Computed values

| formula | symmetry | system | functional | result | measured |
|---|---|---|---|---|---|
| CsCl-type CoSi | - | - | OFR2 | near-Fermi-level density of states (DOS, window half-width ≈ 0.2 eV) 0.785 states/eV per atom; average Fermi velocity 2.323 10⁵ m/s; spin polarization near E_F -67.12 %; maximum local spin moment 0.697 μB | - |
| CuCrO2 | P63/mmc | spins parallel | GGA-PBEsol | maximum local spin moment 2.817 μB | CuCrO2 (R-3m): ordered moment = 2.8 μB (single crystal, for Cr, 5 K, neutron diffraction) |